First-principles data

WC run on wurtzite CdSe [P63mc], (10-10) surface, 11.2 Å film finished: calculated band gap = 1.3 eV [measured: bulk CdSe (P63mc): band gap = 1.8 eV (0 K)]
optB86b-vdW run on WSeS [C2/m] finished: calculated band gap = 0.9 eV [measured: WSeS (P3m1): optical gap = 1.9 eV (film, 1 layer, 0 K, photoluminescence)]
GGA-PBEsol run on manganese iron tantalum oxide (MnFeTa2O8) [Cm] finished: calculated band gap = 0.0 eV
HSE06@PBE run on gallium selenide (GaSe) [P-6m2], 2D slab, 1 layer thick finished: calculated band gap = 2.9 eV [measured: GaSe (P-6m2): optical gap = 2.4 eV (film, 2 layers, photoluminescence)]
HSE06@PBE run on corundum-type In2O3(0001) surface, film 14.5 angstroms in thickness finished: calculated band gap = 2.7 eV [measured: bulk In2O3 (corundum (α), R-3c): optical gap = 3.7 eV]
r²SCAN run on Ta2WMoSi8 [Cmm2], (010) surface, 12.0 Å film finished: calculated band gap = 0.0 eV
HSE06@PBE run on Cd4ZnS3Se2 [Cm] finished: calculated band gap = 1.6 eV
r²SCAN+SOC run on tantalum niobium germanide (Ta2NbGe6) [C222] finished: calculated band gap = 0.0 eV
GGA-PBE run on magnesium mercury zinc telluride (MgHgZnTe3) [Imm2], (100) slab, film 6.7 angstroms in thickness finished: calculated band gap = 1.4 eV
rev-vdW-DF2 run on WSTe [P-3m1] finished: calculated band gap = 0.3 eV
r²SCAN+rVV10 run on 4H-CdI2, 2D slab, 1 layer thick finished: calculated band gap = 2.9 eV [measured: bulk CdI2 (P63mc): band gap = 3.47 eV (an indirect gap, at an unstated temperature, from the absorption edge)]
HSE06@PBE run on SiO2 [Cc] finished: calculated band gap = 7.4 eV [measured: SiO2 (hexagonal, P3121): band gap = 8.9 eV (direct)]
LDA run on CuSe2 [Pa-3], (001) surface, 12.1 Å film finished: calculated band gap = 0.0 eV [measured: bulk CuSe2 (Pa-3): band gap = 0 eV (a metal, no gap)]
GGA-PBEsol run on GeSi5(100) surface [I-4m2], 5.8 Å slab, dangling bonds saturated with H finished: calculated band gap = 1.4 eV
GGA-PBE run on Li2HOI [Pnma], (001) surface, 6.6 Å film finished: calculated band gap = 3.9 eV
PBE0@PBE run on hafnium tin sulfide (HfSnS4) [I4_1/a], (110) slab, film 8.8 angstroms in thickness finished: calculated band gap = 2.4 eV
PBE+D3(BJ) run on 1T-TiSe2 finished: calculated band gap = 0.0 eV [measured: band gap = 0.07 eV]
LDA run on CdNiO2 [P3m1], (11-20) surface, 6.5 Å film finished: calculated band gap = 0.0 eV
HSE06@PBE run on yttrium lutetium oxide (YLuO3) [P3m1], (11-20) slab, film 5.5 angstroms in thickness finished: calculated band gap = 3.7 eV
GGA-PBE run on Sn2GeSi [Pmm2] finished: calculated band gap = 0.0 eV
LDA run on 2H-SnS2 [P-3m1], sheet, 2 layers finished: calculated band gap = 1.3 eV [measured: SnS2 (P-3m1): band gap = 2.27 eV (monolayer)]
GGA-PBE run on iron cobalt nickel boride (FeCoNi2B2) [Fmm2] finished: calculated band gap = 0.0 eV
GGA-PBE run on wurtzite CdS [P63mc], (10-10) surface, 7.2 Å film finished: calculated band gap = 1.7 eV [measured: bulk CdS (P63mc): band gap = 2.4 eV (295 K)]
LDA run on SnGe3SSe3 [R3m], 2D slab, 2L finished: calculated band gap = 0.0 eV
SCAN run on CuAu-ordered AlGaN2 finished: calculated band gap = 3.2 eV
HSE run on Tl3AsSe2S [Cm] finished: calculated band gap = 1.5 eV
mBJ run on GeScBiTe4 [I-4m2] finished: calculated band gap = 0.0 eV
HSE06@PBE run on MoW3Se6Te2, sheet finished: calculated band gap = 1.8 eV
HSEsol run on indium gallium aluminum arsenide (In2GaAlAs4) [Cm] finished: calculated band gap = 0.8 eV
GGA-PBEsol run on Pt-Cd-Pb compound PtCdPb [F-43m], (110) slab, film 6.9 angstroms in thickness finished: calculated band gap = 0.0 eV
LDA run on scandium gallium nitride (Sc2GaN3) [I4/mmm] finished: calculated band gap = 0.3 eV
HSE run on In4SbAs3 [P-43m] finished: calculated band gap = 0.2 eV